Simulation summary

[r²SCAN] HfZn₂O₄ in R-3m: volume = 11.5 Å³/atom
[r²SCAN] Cs₄CNI₃ in Cm: volume = 41.4 Å³/atom
[r²SCAN] ordered Co₂Ge₀.₅Si₀.₅ in P3m1: volume = 11.0 Å³/atom
[r²SCAN] Ta₅Te in P4/mmm, spin-unpolarized: volume = 25.1 Å³/atom
[r²SCAN] Ta2PtSn3 in I4/mmm: volume = 20.5 Å³/atom
[r2SCAN+U] Mo₃FeO₆ in Iba2: volume = 12.0 Å³/atom
[HSE] MnTcO3 in R32: volume = 11.2 Å³/atom
[r²SCAN] CoNaH₄ in Cmcm: volume = 7.9 Å³/atom
[r2SCAN+rVV10] SbSe₃ in C2: volume = 26.4 Å³/atom
[r²SCAN] ScLa₃Ge₃ in C2: volume = 27.3 Å³/atom
[r2SCAN+rVV10] Nb₂SeO₆ in C2, spin-unpolarized: volume = 13.5 Å³/atom
[SCAN] ZrNaK₂SeBrF₄ in I4mm: volume = 21.7 Å³/atom
[r2SCANh] Be₇B₂C₃ in P6₃mc: volume = 6.8 Å³/atom
[r²SCAN] In₂Ge in P-3m1: volume = 25.1 Å³/atom
[r²SCAN] ZrBaF₆ in Fm-3m: volume = 24.6 Å³/atom; vs experiment: ZrBaF6 (Cmme): volume = 15.02 Å³/atom (293 K, diffraction)
[r²SCAN] MoBaS₃ in Pm: volume = 27.5 Å³/atom
[r2SCAN+rVV10] WSnO₃ in Cmcm: volume = 16.2 Å³/atom
[r2SCAN+U] TiCrPt₂O₆ in Pm: volume = 10.8 Å³/atom
[r2SCAN+rVV10] Au₃YS₃ in R-3c: volume = 22.9 Å³/atom
[r²SCAN] GaThSi in P-6m2: volume = 21.4 Å³/atom
[r2SCAN+U] Fe6In7GaO21 in P21/m: volume = 11.8 Å³/atom
[r2SCAN+U] Mo₂Sr₃O₇ in C2/c: volume = 13.8 Å³/atom
[r²SCAN] AlZnGeN₃ in P2₁: volume = 11.0 Å³/atom
[r²SCAN] tetragonal rutile SnO₂, spin-unpolarized: volume = 12.1 Å³/atom; vs experiment: SnO2 (P42/mnm): volume = 11.91 Å³/atom (diffraction)
[r²SCAN] AlSi₃ in Imma: volume = 19.2 Å³/atom
[r2SCAN+rVV10] SrY2ZnO5 in P4/ncc: volume = 12.9 Å³/atom
[r2SCAN+U] ferberite (WFeO₄) in P2/c: volume = 11.3 Å³/atom; vs experiment: volume = 11.66 Å³/atom (diffraction)
[r2SCAN+rVV10] Sn₂Ca in R-3m: volume = 31.0 Å³/atom
[r²SCAN] Ca₄O₃ in P-3: volume = 17.5 Å³/atom
[r²SCAN] WNbAlMgN₄ in P3m1: volume = 10.2 Å³/atom
[r2SCAN+rVV10] SnAlInO₅ in P2₁/c: volume = 12.3 Å³/atom
[GGA-PBEsol] LiCaGe3 in P-3m1: volume = 20.8 Å³/atom